First-principles data

NiFe (#12), +0.8% uniaxial strain along [001]
functional: PBE
volume per atom: 11 Å^3/atom
experimental value: unstrained NiFe (P4/mmm): volume 11.49 Å³/atom (diffraction)

K2Ni3SbO8 (R-3m)
functional: PBEsol
volume per atom: 13 Å^3/atom

Si2GeO6 (C2), +2.4% biaxial strain in the (001) plane
functional: PBEsol
volume per atom: 14 Å^3/atom

ZrI4 (#13)
functional: SevenNet-l3i5+D3(BJ) (machine-learned potential)
volume per atom: 39 Å^3/atom

AlBN2 (#156), -2.4% biaxial strain in the (0001) plane
functional: PBE
volume per atom: 8 Å^3/atom

Ag3Bi2AsS6 (#164)
functional: PET-OMat-S (machine-learned potential)
volume per atom: 21 Å^3/atom

Co2Ni3Si10 (I4/mmm), -2.25% biaxial strain in the (001) plane
functional: GFN1-xTB (tight binding)
volume per atom: 14 Å^3/atom

HgZn3S3Se (#156)
functional: MACE-MPA-0 (machine-learned potential)
volume per atom: 23 Å^3/atom

Cu5AuSn2 (#38)
functional: PET-OMat-S (machine-learned potential)
volume per atom: 15 Å^3/atom

TiW4Ru5 (P4/mmm), +0.8% biaxial strain in the (001) plane
functional: PBEsol
volume per atom: 15 Å^3/atom

RuCoNiSi6 (I4mm), at 6 GPa
functional: SevenNet-0 (machine-learned potential)
volume per atom: 13 Å^3/atom

LiLu4AlSe8 (#216), -2.4% biaxial strain in the (110) plane
functional: PBEsol
volume per atom: 25 Å^3/atom

GeSi3O8 (#65)
functional: PET-OMat-S (machine-learned potential)
volume per atom: 8 Å^3/atom

TiMoN2 (#164)
functional: r2SCAN
volume per atom: 10 Å^3/atom

SmLaMn10 (Immm)
functional: PBE
volume per atom: 16 Å^3/atom

MnAl2O4 spinel (Fd-3m)
functional: SevenNet-l3i5 (machine-learned potential)
remark: not the ground state
volume per atom: 10 Å^3/atom